formula; space group; system; theory; remark; net magnetization [μB per atom]; measured
CaCoO2; P4/mmm; +2% uniaxial strain along [100], other dimensions held; PW91; -; 0.5; -
S3SeVW; P3m1; under biaxial strain of +1.6% in the (0001) plane; optB88-vdW; -; 0.1; -
O8TaTiV2; Cm; -; DFT (PBE); -; 0.2; -
As2Co2Sr; I4/mmm; +4.5% [001]/[110] shear strain; DFT (PBEsol); -; 0.2; -
B2 MnPd; Pm-3m; +2% uniaxial strain along [001]; LDA (VWN); -; 0.0; -
Co2Ag3Cu; P2/m; at 3 GPa; DFT (PBEsol); -; 0.6; -
CoNi3; Cmmm; +1% biaxial strain in the (001) plane; DFT (r2SCAN); -; 1.0; unstrained CoNi3 (Fm-3m): saturation moment per atom 0.9 μB (extrapolated to 0 K and infinite field, magnetic induction)
nickel thiophosphate (NiPS3); C2/m; under biaxial strain of +0.5% in the (001) plane; hybrid DFT (HSE06); -; 0.0; -
AsMnNa; P4/nmm; under biaxial strain of +2.4% in the (110) plane; TASK; -; 0.0; -
cubic LaFeO3; Pm-3m; at 6 GPa; LAK; doubtful; 0.9; LaFeO3 (orthorhombic perovskite, Pnma) at ambient pressure: saturation moment per atom 0.0088 μB (single crystal, in a saturating field, weak ferromagnetic moment of canted antiferromagnet)
Ba4CoFe8O17; C2; -; DFT (r2SCAN); -; 0.2; -
AsCoCr; P4/nmm; -; DFT (LDA); -; 0.6; -
Co3Mn; P4/mmm; under biaxial strain of -2% in the (001) plane; r2SCAN+rVV10; -; 2.2; unstrained Co0.75Mn0.25 (alloy, Fm-3m): saturation moment per atom 0.5 μB (magnetisation)
Co2FePd; P4mm; -; DFT (PBE); -; 1.6; -
FeSi; F-43m; -; hybrid DFT (HSE06); -; 1.2; FeSi (phase not stated): saturation moment per atom 0.1 μB (5 K, disordered alloy, per Fe atom, magnetisation measurements)
Cr4MgO8; F-43m; magnetic ordering: ferromagnetic; DFT (PBE); -; 0.8; -